Ni3S2 in R32, (10-11) surface, 4.1 Å film / PBE / average DOS within approximately ±0.2 eV of the Fermi level 0.787 states/eV per atom
Ti2Ni in Fm-3m / PBE / average DOS within approximately ±0.4 eV of the Fermi level 1.619 states/eV per atom
Re2MoSe4 in P1, Re-site Ru (site 2 of 4), 1-in-8 replacement / r²SCAN / cell parameter a 6.706 Å / lattice parameter b 6.751 Å / c 6.733 Å / average bond length at the dopant site (9 nearest neighbors) 2.612 Å / atomic volume change ΔΩ/Ω0 0.004 %
Si2CGe in P3m1 / GFN1-xTB (tight binding) / average DOS within approximately ±0.4 eV of the Fermi level 0.112 states/eV per atom
Hf3Se2S4, ultrathin sheet / PBE (remark: doubtful: it includes the strain energy of another functional's geometry) / alloy formation energy referenced to the corresponding HfSe2 and HfS2 sheets -0.491 meV atom⁻¹
L12 PtNi3 in Pm-3m, (111) surface, 8.4 Å film / PBE / specific surface energy 1.77 J/m2
CoNi3Si8 in Cmmm, neutral Si-on-Ni antisite (site 1 of 2), 24-atom cell / LDA / average DOS within approximately ±0.4 eV of the Fermi level 0.280 states/eV per atom
Mg3ICl5 in P31m, ultrathin sheet, 1L / PBEsol+D3 (remark: doubtful) / valence band maximum below the vacuum level 7.49 eV
Al3Co (11-20) in R-3m, thickness t = 7.0 Å / PBEsol / average DOS within approximately ±0.2 eV of the Fermi level 0.701 states/eV per atom / spin polarisation of the electronic states near the Fermi level -35.41 % / highest spin magnetic moment among all atomic sites 1.177 μB
CrCuS2 in R3m / PBE / volume per atom 16.5 Å3/atom; vs experiment: volume 16.35 Å³/atom (300 K, diffraction)
Pb4SSe2Te in Pmm2, neutral Se-site vacancy (site 2 of 2), 32-atom host supercell, chemical potentials taken from the elemental phases / r²SCAN (remark: doubtful: it includes the strain energy of another functional's geometry) / defect formation enthalpy ΔHf 2.36 eV
CrI2 in Cmc21, sheet, 2 layers / PBE+D3(BJ) / highest spin magnetic moment among all atomic sites 3.439 μB
hexagonal ZnSe (11-20), thickness t = 4.0 Å / PBE / mean distance to the closest neighbouring atom 2.399 Å / slab thickness d between the centres of the outermost atoms 2.357 Å / minimum distance between any two atoms 2.399 Å
ZrHfGe2O8 in I-4m2 / PBEsol / formation energy -2.62 eV atom⁻¹
MgGeN2 (11-20) in R3m, thickness t = 6.4 Å / PET-OMat-S (machine-learned potential) / specific surface energy 1.16 J/m2
C40 CrSi2 (0001), thickness t = 8.4 Å / PBEsol (remark: doubtful) / work function 4.28 eV; vs experiment: CrSi2 (P6222): work function 3.9 eV (approximate mid-value of reported values)
Sb3N5 (001) in Cmcm, thickness t = 15.6 Å / PBE / electron affinity χ 5.37 eV
Tl3AsSe3 in R3m, neutral As vacancy, 28-atom cell, from the pure elements / MACE-MPA-0 (machine-learned potential) (remark: doubtful) / defect formation enthalpy ΔHf 1.13 eV
AuPtTi2 (110) in P4/mmm, thickness t = 4.0 Å / PBEsol / work function 4.17 eV
ordered PbS0.5Te0.5 in R-3m, neutral S-site vacancy, 28-atom host supercell, chemical potentials taken from the elemental phases / PET-MAD-S 1.6 (machine-learned potential) / defect formation enthalpy ΔHf 2.47 eV
PdTa2Se6, Se-site Cl (site 3 of 3) in a sheet, dopant: Cl, 16.7% / PBEsol (remark: doubtful) / work function 4.84 eV
fcc La (001), thickness t = 15.3 Å / PBEsol / mean distance to the closest neighbouring atom 3.519 Å / slab thickness d between the centres of the outermost atoms 12.32 Å / minimum distance between any two atoms 3.514 Å
ordered Sc0.5In0.5N (11-20) in P3m1, thickness t = 5.3 Å / HSEsol / valence band maximum below the vacuum level 5.13 eV
Zn3S2Se (100) in Imm2, thickness t = 3.9 Å / PBEsol / electron affinity χ 3.29 eV
CoSi2, thin film exposing the (111) face, around 9 angstroms thick, outermost silicon swapped out for tungsten / optB88-vdW / average DOS within approximately ±0.2 eV of the Fermi level 0.556 states/eV per atom / spin polarisation of the electronic states near the Fermi level 36.20 % / highest spin magnetic moment among all atomic sites 0.379 μB
cubic ZrN (001), thickness t = 11.4 Å / PBEsol / specific surface energy 1.58 J/m2
M'-TaYO4 (010) in P2/c, thickness t = 16.6 Å / PBE / calculated minimum direct band gap 4.277 eV; vs experiment: bulk TaYO4 (C2/c): band gap 5.0 eV (transmittance)
ordered Mg0.5Zn0.5Se in P3m1 / HSE06@PBE / calculated energy gap 2.66 eV
Ga2Cs2Te3S in P1 / PET-OMat-S+D3(BJ) (machine-learned potential) / formation energy -0.80 eV atom⁻¹
Ge6Si in P1, Ge-site Al (site 1 of 12), 1-in-24 replacement / LDA / calculated largest energy gap near the Fermi level 0.234 eV / calculated occupied-unoccupied gap 0.000 eV
LiBeP in P4/nmm, (100) surface, 5.4 Å film / SevenNet-l3i5+D3(BJ) (machine-learned potential) / specific surface energy 1.13 J/m2
Zr2Rh in I4/mcm, neutral Zr-on-Rh antisite, 24-atom cell / LDA / average DOS within approximately ±0.4 eV of the Fermi level 1.254 states/eV per atom